DFT results

Q: What does HSE06 hybrid DFT give for MgCoC<sub>4</sub>N<sub>4</sub>Se<sub>4</sub> (I-4)?
A: The net moment is 0.21 μB/atom.

Task: estimate the DFT (PBEsol) result for TaZnAl<sub>2</sub> (I-4m2) (remark: without LO-TO splitting).
Answer: top optical phonon 367 cm-1

Task: estimate the rev-vdW-DF2 result for HfZrSTeSe2 (Pm).
Answer: volume 25.9 Å³/atom

Q: What does optPBE-vdW give for D022 VPd<sub>3</sub> (I4/mmm) (remark: not the ground state)?
A: The energy of formation is -0.24 eV/atom.

Task: estimate the HSE06 hybrid DFT result for B2 NiTi (Pm-3m) (at 16 GPa).
Answer: volume 12.2 Å³/atom
Measurements on NiTi (P21/m) at ambient pressure find a volume of 13.68 Å³/atom (diffraction).

Q: What does DFT (PBEsol) give for Mn2Cu9Sb (P4/mmm) (at 1.5 GPa)?
A: The net moment is 0.69 μB/atom.

Q: What does evGW0@r²SCAN give for MgCd<sub>3</sub>SeTe<sub>3</sub> (R3m)?
A: The computed band gap is 2.00 eV.

Q: What does LAK give for Cr3Rh4 (I4/mmm) (remark: doubtful: it includes the strain energy of another functional's geometry)?
A: The energy of formation is 0.30 eV/atom.

Q: What does HSE06 hybrid DFT give for Pd<sub>7</sub>Sn<sub>3</sub> (C2/m)?
A: The computed band gap is 0.00 eV.

Task: estimate the DFT-LDA result for β-brass (CuZn) (Pm-3m) ((111) plane strained biaxially by -0.75%).
Answer: density of states within about 0.2 eV of the Fermi level 0.229 states/eV per atom, mean Fermi velocity 13.30 10⁵ m/s, energy relative to the unstrained cell 1.377 meV/atom and mean in-plane stress, positive in tension -2.852 GPa

Q: What does DFT-LDA give for TiTaMoCo (F-43m)?
A: The volume is 14.2 Å³/atom.

Q: What does r²SCAN+rVV10 give for Sn2ZnS3 (I4/mmm)?
A: The energy of formation is -0.55 eV/atom.

Q: What does rVV10 give for C<sub>18</sub>H<sub>10</sub>F<sub>2</sub>N<sub>2</sub>O<sub>4</sub> (P-1) (at 1 GPa)?
A: The density of states within about 0.4 eV of the Fermi level is 0.086 states/eV per atom.

Task: estimate the HSE06 hybrid DFT result for LiS<sub>8</sub> (Cm).
Answer: computed band gap 0.00 eV

Task: estimate the DFT-LDA result for TiIrGa (P6<sub>3</sub>/mmc) (remark: without LO-TO splitting).
Answer: top optical phonon 324 cm-1

Task: estimate the PET-OMat-S (machine-learned potential) result for W<sub>5</sub>RuNi<sub>2</sub> (P-4m2).
Answer: elastic constant C44 71.23 GPa, Poisson's ratio (Hill average) 0.331, longitudinal speed of sound in a polycrystal 5.060 km/s, transverse speed of sound in a polycrystal 2.545 km/s and elastic Debye temperature 347.4 K